DFT results

Within SevenNet-0 (machine-learned potential), a neutral missing In atom in InGaTe2 (R-3m) (relative to the pure elements, supercell of 28 atoms) is found to have a ΔE_f of 0.73 eV.
Within SevenNet-l3i5 (machine-learned potential), BaCd2SbBi (P3m1) is found to have a softest optical mode frequency at q = 0 (negative if unstable) of 29.17 cm^-1.
Within PBEsol, Nb2As3P (Cm) is found to have a bulk modulus B of 143 GPa.
A (110)-oriented surface of rocksalt SnSe (thickness t = 10.5 Å) was studied in WC (remark: doubtful: it includes the strain energy of another functional's geometry), where its specific surface energy equals 0.47 J/m2.
A neutral Ti vacancy in rutile TiO2 (P42/mnm) (48-atom cell, O-rich) was studied in r2SCAN, where its ΔE_f equals 6.11 eV.
Experiment gives undoped AgInS2 (I-42d) a band gap of 1.87 eV (300 K). Within PBEsol, a Zn-on-Ag substitution in chalcopyrite AgInS2 (substituted fraction x = 1/8) is found to have a computed largest gap near E_F of 0.240 eV and a computed gap between the highest occupied and lowest unoccupied levels of 0.000 eV.
Experiment gives bulk Si (4H, P63/mmc) an optical gap of 1.2 eV (single crystal). A (11-20)-oriented surface of hexagonal diamond Si (P6_3/mmc) (H-capped slab of thickness 7.7 Å) was studied in PBEsol, where its computed E_gap equals 1.59 eV.
Within PBE, a (001)-oriented surface of BaPtGe (P2_13) (thickness t = 13.7 Å) is found to have a specific surface energy of 0.84 J/m2.
Within PBEsol, a neutral missing O atom (site 2 of 3) in Rb2WO4 (P-1) (28-site supercell) is found to have a computed largest gap near E_F of 2.335 eV and a computed gap between the highest occupied and lowest unoccupied levels of 2.335 eV.
Within PBE, a neutral missing C atom (next to 3 Nb and 3 W) in TaNb2WC2 (P3m1) (24-site supercell) is found to have an average outward relaxation of the first-neighbor shell around the defect of 0.006 angstrom and a largest atomic shift in the host crystal of 0.041 angstrom.
As measured, undoped ZrSiO4 (I41/amd) has a band gap of 7.1 eV (estimate from synchrotron-excited luminescence spectra). Within HSE06, a neutral missing O atom in reidite (ZrSiO4) (I4_1/a) (24-site supercell) is found to have a computed largest gap near E_F of 3.265 eV and a computed gap between the highest occupied and lowest unoccupied levels of 3.265 eV.
Within MACE-MPA-0 (machine-learned potential), Ga substituting for Fe in FeCoSi4 (R-3m) (1 in 4) is found to have a ΔE_sub of 2.20 eV.
Within PBE0@PBE, thortveitite-type Y2Si2O7 is found to have a computed E_gap of 7.36 eV.
Within HSE06, Ba3B6SnGeO16 (P1) (remark: doubtful: it includes the strain energy of another functional's geometry) is found to have a mixing energy relative to Ba3B6Ge2O16 and Ba3B6Sn2O16 in the P-1 structure of 7.335 meV per atom.
Within PBE+D3(BJ), a neutral missing Te atom in Sn2S2SeTe (P3m1) (relative to the pure elements, supercell of 24 atoms) is found to have a ΔE_f of 0.58 eV.
Within PBEsol+D3(BJ), a (11-20)-oriented surface of InGaAsSb (R3m) (thickness t = 4.4 Å) (remark: doubtful: it includes the strain energy of another functional's geometry) is found to have a specific surface energy of 0.65 J/m2.